InGaTe2I2 [P1, no. 1] by PET-OMat-S+D3(BJ) (machine-learned potential) -> atomic volume 36.3 Å³/atom
cubic RbMgCl3, -1% biaxial strain in the (110) plane by WC -> atomic volume 24.9 Å³/atom; vs experiment: unstrained RbMgCl3 (P63/mmc): volume = 25.54 Å³/atom (diffraction)
Hg3STeSe [Cc, no. 9] by r²SCAN+D3(BJ)-ATM -> atomic volume 29.7 Å³/atom
hexagonal Fe3Sn, +1% uniaxial strain along [1-100] by HSE06 hybrid DFT -> atomic volume 14.9 Å³/atom; vs experiment: unstrained Fe3Sn (P63/mmc): volume = 13.98 Å³/atom (diffraction)
Hg2SbPO4I2 [Pm] by r²SCAN+rVV10 -> atomic volume 21.4 Å³/atom
Ta3NbRh4 [I4/mmm, no. 139] by DFT (PBEsol) -> atomic volume 15.4 Å³/atom
PdCl4 [I41md] by PET-MAD-S 1.6 (machine-learned potential) -> atomic volume 22.7 Å³/atom
Al2BP3 [Imm2, no. 44] by DFT (PBEsol) -> atomic volume 17.1 Å³/atom
MgZn3S2Te2 [C2, no. 5] by HISS -> atomic volume 24.6 Å³/atom
La3AlC [Pm-3m] by PET-MAD-S 1.6 (machine-learned potential) -> atomic volume 27.7 Å³/atom
YZrSnC [P63mc, no. 186] by TPSS -> atomic volume 19.9 Å³/atom
Mn2C [I4/mcm, no. 140] by HSE06 hybrid DFT (remark: doubtful: it relaxed to a cell whose proportions differ from the given one's by over 8%) -> atomic volume 11.1 Å³/atom